Simulation summary

With PBEsol+D3(BJ)-ATM, we obtain for KRbNaBiF6 in F-43m, no. 216 a CBM effective mass of 1.21 m_0. Calculations on ZnHfN2 in I-42d, no. 122 with PET-MAD-S 1.6 (machine-learned potential) yield a cell volume per atom of 13.3 Å³ per atom. Calculations on Ta2Se in P4/nmm, no. 129 (ε_[110] = -2.4%, uniaxial) with HSE06+D3(BJ) yield a cell volume per atom of 17.0 Å³ per atom. Measurements on unstrained Ta2Se (P4/nmm) find a volume of 18.67 Å³/atom (diffraction). Calculations on Pd4Pt4Ag in I4/mmm, no. 139 with SevenNet-l3i5 (machine-learned potential) yield a shear modulus (VRH average) of 51.83 GPa, a Young's modulus (Voigt–Reuss–Hill average) of 143.0 GPa, a stiffness matrix element C11 of 272.0 GPa, a stiffness matrix element C12 of 137.0 GPa, a stiffness matrix element C13 of 181.2 GPa and a stiffness matrix element C33 of 231.7 GPa. Calculations on Mg3ZnSe4 in I-42m with r2SCAN meta-GGA yield a cell volume per atom of 25.4 Å³ per atom. With HSE06 hybrid DFT, we obtain for Sr3CaMg2 in P4/mmm, no. 123 a calculated energy band gap of 0.00 eV. With r2SCAN meta-GGA, we obtain for GeP2 in Pa-3 (at 16 GPa) a unit cell dimension a of 5.705 Å, a ρ of 4.813 g/cm^3, an average nearest-neighbor distance of 2.197 Å, a min. Ge–1NN distance of 2.405 Å, a distance from Ge to its farthest first-shell neighbor of 2.405 Å and a volume strain ε_V of -12.61 %. With DFT (PBEsol), we obtain for ScGa4AlN6 in P3m1 a static k value of 10.8. With SevenNet-l3i5 (machine-learned potential), we obtain for Zr6PtBiSb in P-6, no. 174 a transverse elastic wave velocity in the polycrystal of 1.768 km/s and a Debye temperature (elastic) of 210.1 K. With r2SCAN meta-GGA, we obtain for Cd2Zn3O5 in Cm, no. 8 (ε_[100] = -1.2%, uniaxial) (remark: without LO-TO splitting) a highest-frequency Γ mode without LO–TO splitting of 555 cm^-1. Calculations on KLi2PS4 in I-42m, no. 121 with r2SCAN meta-GGA yield a static k value of 7.0. With DFT (PBEsol), we obtain for MoRhCu2 in P4/mmm, no. 123 a ΔE_f of 0.25 eV atom⁻¹.